Q: What does r2SCAN meta-GGA give for a (001) slab of CuIn$_4$ (#125) (11.5 Å slab)?
A: The near-Fermi-level density of states (DOS, window half-width ≈ 0.2 eV) is 0.503 states/eV per atom.

Task: estimate the GGA-PBEsol result for MgPd6Zn5 (Cmmm).
Answer: near-Fermi-level density of states (DOS, window half-width ≈ 0.4 eV) 0.242 states/eV per atom

Task: estimate the GGA-PBEsol result for a (010) slab of AuCa$_2$Sr (#62) (14.9 Å slab).
Answer: near-Fermi-level density of states (DOS, window half-width ≈ 0.2 eV) 0.919 states/eV per atom

Q: What does HSE06 hybrid DFT give for a (001) slab of chromium(II) bromide (#136) (9.4 Å slab)?
A: The calculated bandgap energy is 2.13 eV.

Task: estimate the DFT-LDA result for a $\mathrm{As_{i}}^{0}$ center in As$_{10}$Te$_3$ (#166) (supercell of 52 atoms, under arsenic-rich conditions) (remark: doubtful: it includes the strain energy of another functional's geometry).
Answer: E$_f$ 1.49 eV

Q: What does r2SCAN meta-GGA give for Sr3AlO4H (I4/mcm)?
A: The a is 6.735 angstrom and the c lattice constant is 11.17 angstrom.
In the lab, it shows a = 6.756, c = 11.157 Å (powder diffraction).

Q: What does r2SCAN meta-GGA give for a (100) slab of AlCoCu$_5$ (#107) (5.2 Å slab)?
A: The mean NN distance is 2.450 angstrom and the smallest interatomic separation is 2.377 angstrom.

Task: estimate the GGA-PBEsol result for Au$_2$CoCuSn$_4$ (#156).
Answer: cell volume per atom 19.7 A^3/atom

Q: What does GGA-PBEsol give for Co substituting for Mn in SrMnNiAs2 (I-4m2) (1 in 5)?
A: The near-Fermi-level density of states (DOS, window half-width ≈ 0.4 eV) is 0.764 states/eV per atom, the spin polarization near the Fermi level is 11.63 %, the total spin moment per cell is 9.735 μB and the largest single-site spin moment (m$_{max}$) is 2.394 μB.

Q: What does r2SCAN meta-GGA give for Cu2Ag3Al4 (Fmm2)?
A: The mass density is 6.867 g/cm^3, the mean NN distance is 2.686 angstrom, the a is 3.904 angstrom, the lattice constant b is 11.65 angstrom, the c lattice constant is 11.88 angstrom and the average distance from Cu to its 12 nearest neighbors is 2.737 angstrom.

Task: estimate the r2SCAN meta-GGA result for a $\mathrm{Mn_{Mg}}^{0}$ center (next to 1 Bi, 10 Mg and 1 Mn) in BiMg$_{14}$Mn (#187) (supercell size: 32 atoms).
Answer: average nearest-neighbor outward relaxation at the defect site -0.044 angstrom and largest host-atom relaxation distance 0.108 angstrom

Q: What does HSE06 hybrid DFT give for a (100) slab of Cs$_2$MgSnTe$_4$ (#121) (4.5 Å slab)?
A: The ionization potential is 5.67 eV.

Q: What does MGGAC give for a (110) slab of F$_3$In$_2$ (#12) (8.2 Å slab)?
A: The E$_{vac}$ − E$_{CBM}$ is 3.41 eV.

Q: What does rev-vdW-DF2 give for Br$_6$Pb$_6$SSe$_2$ (#12)?
A: The m$_e$* is 0.27 m_0.

Q: What does DFT-LDA give for a (11$\bar{2}$0) slab of Pb$_3$S$_3$SeSn (#160) (6.3 Å slab) (remark: doubtful: it includes the strain energy of another functional's geometry)?
A: The surface formation energy is 0.54 J m⁻².

Task: estimate the PET-OMat-S+D3(BJ) (machine-learned potential) result for Au2BrI (P42cm) (remark: without LO-TO splitting).
Answer: top zone-centre optical mode 221 1/cm

Task: estimate the PET-OMAD-S (machine-learned potential) result for Pd$_7$Ti (#139).
Answer: lowest ω$_{opt}$(Γ) (< 0 if imaginary) 107.0 1/cm

Q: What does r2SCAN meta-GGA give for N substituting for P (next to 3 Al and 1 In) in InAl3PAs3 (P3m1) (1 in 6)?
A: The substitution energy E$_{sub}$ is 1.10 eV.

Q: What does DFT-LDA give for a $\mathrm{H_{i}}^{0}$ center in CaIn$_2$O$_6$Sn (#146) (30-atom cell, chemical potentials of the pure elements) (remark: doubtful: it includes the strain energy of another functional's geometry)?
A: The E$_f$ is 0.21 eV.

Q: What does r2SCAN+rVV10 give for a neutral H interstitial in Rb2LiCoCl6 (P-3m1) (30-atom cell)?
A: The total spin moment per cell is 11 μB and the largest single-site spin moment (m$_{max}$) is 2.890 μB.

Task: estimate the rVV10 result for ClMo$_3$S$_7$Zr (#1) (two solute atoms near each other).
Answer: near-Fermi-level density of states (DOS, window half-width ≈ 0.4 eV) 0.202 states/eV per atom and pair interaction energy E$_{int}$ (negative values indicate attraction) 0.379 eV

Task: estimate the rev-vdW-DF2 result for Ga substituting for Ge (next to 2 Se and 1 Te) in Ge4SSe2Te (Pm) (25% Ga).
Answer: average bond length at the dopant site (3 nearest neighbors) 2.774 angstrom and relative change in volume per atom -3.154 %

Q: What does DFT-LDA give for a $\mathrm{Bi_{Si}}$ center (4-fold site) in Ca$_2$Cu$_4$MgSi$_3$ (#115) (1 out of 12) (remark: doubtful: it includes the strain energy of another functional's geometry)?
A: The substitution energy E$_{sub}$ is 0.32 eV.

Task: estimate the HSEsol result for a (110) slab of Ti$_3$W$_2$Zn (#123) (6.7 Å slab).
Answer: work function φ 4.75 eV

Q: What does LDA (VWN) give for GeIn$_2$SnTe$_4$ (#10)?
A: The near-Fermi-level density of states (DOS, window half-width ≈ 0.4 eV) is 0.424 states/eV per atom.

Task: estimate the GGA-PBEsol result for a (001) slab of ordered Hf$_{0.2}$Ti$_{0.8}$C (#87) (8.7 Å slab).
Answer: surface formation energy 1.89 J m⁻²

Q: What does r2SCAN meta-GGA give for the (010) surface of InPd4Sb3 (Imm2) (16.8 Å film)?
A: The mean NN distance is 2.682 angstrom, the z$_{max}$ − z$_{min}$ of the slab's atomic positions is 16.57 angstrom and the smallest interatomic separation is 2.596 angstrom.

Q: What does r2SCAN+SOC give for a $\mathrm{Sb_{Sn}}$ center (site 1 of 3) in CdSn$_5$Te$_6$ (#12) (1 out of 15) (remark: doubtful: it includes the strain energy of another functional's geometry)?
A: The substitution energy E$_{sub}$ is 0.70 eV.

Q: What does PET-MAD-S 1.6 (machine-learned potential) give for a (100) slab of ordered Cd$_{0.2}$Hg$_{0.8}$Te (#44) (4.6 Å slab)?
A: The surface formation energy is 0.17 J m⁻².

Q: What does GGA-PBEsol give for GaNi$_9$Sr$_2$ (#65)?
A: The near-Fermi-level density of states (DOS, window half-width ≈ 0.4 eV) is 1.330 states/eV per atom, the spin polarization near the Fermi level is -21.59 % and the largest single-site spin moment (m$_{max}$) is 0.349 μB.

Task: estimate the r2SCAN meta-GGA result for a neutral Au vacancy (site 4 of 5) in Sr2Au7Zn (P-4m2) (30-atom cell).
Answer: average nearest-neighbor outward relaxation at the defect site -0.222 angstrom and largest host-atom relaxation distance 0.700 angstrom

Q: What does HSE12 give for a (100) slab of Al$_2$Ca$_3$Si$_2$ (#71) (10.2 Å slab)?
A: The work function φ is 4.03 eV.